First-principles data

BiSb5Se3Te6 in Cm, sheet, 2 layers by DFT (LDA) -> ionization energy 4.9 eV
In5PAs4 in Cm, #8, Se at the As position (site 1 of 4), 1 out of 12 by DFT-PBEsol (remark: doubtful) -> energy of substitution -0.2 eV
magnesium metagermanate in C2/m, #12 by RPBE -> heat of formation -1.9 eV/atom; vs experimental value: MgGeO3 (phase not stated): formation enthalpy = -1208.3 kJ/mol (298 K)
Cu2Ag2SO in Cmm2, #35 by DFT-PBE -> calculated electronic band gap 0.6 eV
stishovite (silica) in P42/mnm, #136, (001) facet, film thickness 12.1 Å by PET-OMat-S (machine-learned potential) -> E_surf 2.5 J m-2; vs experimental value: SiO2 (amorphous): mean surface energy = 0.259 J/m² (296 K, heat of solution)
Zr2FeB2 in P4/mbm, #127 by DFT-r2SCAN (remark: doubtful: it includes the strain energy of another functional's geometry) -> heat of formation -0.6 eV/atom
AlBNP(11-20) surface in P3m1, #156, film thickness 9.5 Å by HSE06@PBE -> calculated electronic band gap 2.4 eV
HfSeTe, sheet by DFT-PBE -> work function 4.8 eV
In6PAs3Sb2 in P3m1, #156, Sn at the In position (site 1 of 6), 1 out of 18 by AM05 (remark: doubtful: it includes the strain energy of another functional's geometry) -> energy of substitution 0.5 eV
1T-tin diselenide in P-3m1, #164, free-standing 2D crystal, layer count 1 by DFT (LDA) -> cleavage energy 0.2 J m-2
lead, (0001)-oriented slab, thickness ~15 Å, Cd replacing the outermost Pb atoms by PW91 -> electronic DOS in a window of about ±0.2 eV centered on the Fermi energy 0.666 states/eV per atom
ZrSn3Se8 in P-3m1, #164, free-standing 2D crystal, 2 layers thick by r²SCAN+D3(BJ) -> m_h* (harmonic average over directions) 0.524 m0
TeSe in P3221, I substituting for Se, under +1.6% of biaxial strain in the (0001) plane, 1 in 12 by r²SCAN+D3(BJ) -> energy of substitution 0.7 eV
LiCuO2 in C2/m by PBE0 -> calculated electronic band gap 2.9 eV
Li2CdSiO4 in Pmn21 by MACE-MPA-0 (machine-learned potential) -> compression modulus 79 GPa
β-gallium(II) sulfide in P63/mmc, #194 by PBE+D3(BJ) -> volume 22 A^3/atom; vs experimental value: volume = 21.57 Å³/atom (diffraction)
ilmenite-type magnesium metastannate(11-20) surface in R-3, #148, film thickness 7.9 Å by DFT-PBEsol -> average nearest-neighbor distance ⟨d_NN⟩ 2.007 angstrom, distance between the top and bottom atomic planes of the slab 7.312 angstrom, shortest interatomic contact 1.914 angstrom
potassium tetrafluoroiodate in Fmmm, #69, S at the I position, 1 out of 4 by DFT (LDA) -> energy of substitution 1.0 eV
W5Mo2C7 in Cm, #8, neutral vacant W site (site 4 of 5), 42-atom supercell, referenced to the pure elements by DFT-r2SCAN -> formation energy 5.8 eV
Nb2CN(001) surface in Pmmn, #59, film thickness 12.5 Å by DFT-PBEsol -> electronic DOS in a window of about ±0.2 eV centered on the Fermi energy 0.448 states/eV per atom
TaNbWP3 in Amm2, #38 by DFT-r2SCAN -> mass per unit volume 9.916 g cm⁻³, average nearest-neighbor distance ⟨d_NN⟩ 2.491 angstrom, unit-cell edge length a 6.530 angstrom, b-axis lattice constant 3.292 angstrom, c-axis length 17.16 angstrom, mean separation ⟨d⟩ between tungsten and its 6 closest neighbors 2.477 angstrom
RuPt in P-6m2, #187 by r²SCAN+rVV10 -> electronic DOS in a window of about ±0.2 eV centered on the Fermi energy 1.329 states/eV per atom, mean Fermi velocity ⟨v_F⟩ 3.695 10⁵ m/s
MgZn4O5 in Cm, neutral Zn vacancy (site 4 of 4), 30-atom cell by DFT (LDA) -> total spin magnetic moment of the cell 2 μB, largest local spin magnetic moment μ_spin 0.319 μB
Ge4H, free-standing 2D crystal, outermost H replaced by Cl by DFT-PBE -> average nearest-neighbor distance ⟨d_NN⟩ 2.365 angstrom, thickness t measured between outermost atomic centres 15.11 angstrom, distance from a substituent to the closest unsubstituted atom of the slab 2.178 angstrom
SnSi3O8 in Immm, #71, neutral vacant O site (site 2 of 3), 36-atom supercell, referenced to the pure elements by TPSS (remark: doubtful: it includes the strain energy of another functional's geometry) -> formation energy 3.7 eV
Al3InSb2Bi2 in Fmm2, #42 by PBE+D3(BJ) -> heat of formation 0.1 eV/atom
HfZrSi2O8 in I-4, #82 by DFT-PBEsol -> unit-cell edge length a 4.726 angstrom, c-axis length 10.41 angstrom
ScTaGe4(110) surface in F222, #22, film thickness 8.8 Å by WC (remark: doubtful: it includes the strain energy of another functional's geometry) -> E_surf 1.6 J m-2
In3GaAs2Sb2 in P3m1 by PET-MAD-S 1.6 (machine-learned potential) -> C44 20.90 GPa, frequency of the highest optical mode at Γ in the computed cell 242.2 cm⁻¹
Cd3S2Se in P3m1, #156, Ga at the Cd position (site 5 of 6), 1 out of 18 by DFT-PBE -> energy of substitution 0.7 eV
Nb5V2 in C2/m, #12 by DFT-r2SCAN -> electronic DOS in a window of about ±0.2 eV centered on the Fermi energy 1.455 states/eV per atom
marcasite-type osmium diphosphide(010) surface, film thickness 14.7 Å by LAK -> ionization energy 5.7 eV